Sn2H3CPO3Cl2 (P-1): calculated and measured properties

Volume. Calculations give 15.88 Å³/atom with r²SCAN+rVV10. Measurements give 16.33 Å³/atom (293 K, diffraction).